C6Br4F8N2O6 (P-1) by rVV10 -> volume 15.8 Å³/atom
Mg3LaPr2Ag3 (Amm2) by DFT-PBEsol -> formation energy -0.20 eV/atom
Au2ZnIn3 (Pn-3m, no. 224), in the Au2Al3Zn lattice by DFT-PBEsol -> bulk elastic modulus 214 GPa
Sr2Pt6Si (C2/m, no. 12), +3% strain along the [100] axis, no transverse cell relaxation by DFT (r2SCAN) -> average nearest-neighbor distance 2.595 angstrom, shortest center-to-vertex distance in the Pt coordination polyhedron 2.464 angstrom, longest Pt bond length in the first coordination shell 3.200 angstrom
Al5BNP3As2 (Pm) by PBEsol+D3(BJ) -> volume 17.3 Å³/atom
Cs3K2AuSb2 (R-3m, no. 166), in the Cs3K2AuAs2 lattice by hybrid DFT (HSE06) -> calculated smallest valence-to-conduction band gap at the same k-point 1.899 eV
Ni3SbI3 (Pm, no. 6), in the Zn3SbI3 lattice by hybrid DFT (HSE06) (remark: doubtful) -> net magnetic moment μ 0.34 μ_B/atom
CaIrO3-type magnesium metagermanate, under biaxial strain of +1% in the (100) plane by DFT (r2SCAN) -> lowest photon energy hν with α ≥ 10 μm⁻¹ 5.111 eV, reflectivity at 589 nm 10.06 %, refractive index at a wavelength of 589 nm 1.929, k (589 nm) 0.000, refractive index at a wavelength of 193 nm 2.207, k (193 nm) 0.297; vs experimental value: unstrained MgGeO3 (phase not stated): refractive index = 1.755 (at 589 nm, middle principal value)
CaScMn2Ge2 (P-3m1, no. 164), FM configuration by BEEF-vdW -> density of states within about 0.4 eV of the Fermi energy 0.815 states/eV per atom, spin polarization near EF -48.28 %, highest spin moment of any atom 3.039 μ_B
RbAlP (C2/m, no. 12), +1.6% uniaxial deformation along [010] by GLLB-SC -> electron effective mass m* 0.53 mₑ
anticotunnite dimagnesium silicide, P = 8 GPa by r2SCAN+rVV10 -> calculated VBM–CBM gap 0.00 eV; vs experimental value: Mg2Si (Fm-3m) at ambient pressure: band gap = 0.77 eV (extrapolated to 0 K)
Cd2HgTe3 (P3m1, no. 156) by DFT (LDA) -> G_VRH 14.52 GPa, VRH Young's modulus 39.35 GPa, second-order elastic constant C11 68.93 GPa, second-order elastic constant C12 35.99 GPa, second-order elastic constant C13 31.51 GPa, second-order elastic constant C33 72.23 GPa
ordered Sc0.5Ga0.25Al0.25N (I-4, no. 82), +3% strain along the [110] axis, no transverse cell relaxation by hybrid DFT (HSE06) -> calculated VBM–CBM gap 3.95 eV
TlCdCrBr6 (P312, no. 149), in the TlCdCrCl6 lattice by hybrid DFT (HSE06) -> net magnetic moment μ 0.33 μ_B/atom
Rh4CoNiZn6 (I4/mmm) by DFT (r2SCAN) -> density of states within about 0.4 eV of the Fermi energy 0.550 states/eV per atom, spin polarization near EF -17.73 %, highest spin moment of any atom 1.612 μ_B
Ti2NbWC3 (Cm, no. 8), under biaxial strain of +2.4% in the (001) plane by DFT (r2SCAN) -> lattice parameter a 10.36 angstrom, unit-cell edge length b 3.160 angstrom, c-axis length 5.254 angstrom, ρ_calc 8.036 g/cc, average nearest-neighbor distance 2.107 angstrom, shortest center-to-vertex distance in the C coordination polyhedron 2.085 angstrom